Simulation summary

orthorhombic Cu3TaAs2I2 [Cmm2, orthorhombic], under biaxial strain of +1.5% in the (010) plane; r2SCAN; calculated band gap Eg: 0.54 eV
Mn2P2O7 [P21/c], +1.6% biaxial strain in the (001) plane; LDA (remark: not the ground state); mean atomic volume: 11.0 A^3/atom; vs expt.: unstrained Mn2P2O7 (C2/m): volume 11.45 Å³/atom (diffraction)
monoclinic HfZrTi2Si4 [Pm, monoclinic], under biaxial strain of +2.4% in the (001) plane; PBE; calculated band gap Eg: 0.00 eV
orthorhombic Ba3Ti2ZrO9 [Cmmm, orthorhombic]; MACE-MPA-0 (machine-learned potential); mean atomic volume: 13.9 A^3/atom
YIn3N4 [R-3m]; MACE-MPA-0 (machine-learned potential); mean atomic volume: 13.6 A^3/atom
Al2PAs [P3m1], on the lattice of Ga2PAs; LDA; calculated band gap Eg: 1.58 eV
orthorhombic Ga2B4N3P3 [Amm2, orthorhombic]; PET-OMAD-S+D3(BJ) (machine-learned potential) (remark: without LO-TO splitting); top zone-centre optical mode: 1350 1/cm
tetragonal tantalum nitride [I4_1md, tetragonal], under biaxial strain of -2% in the (001) plane; r2SCAN; conduction-band effective mass: 0.42 m_0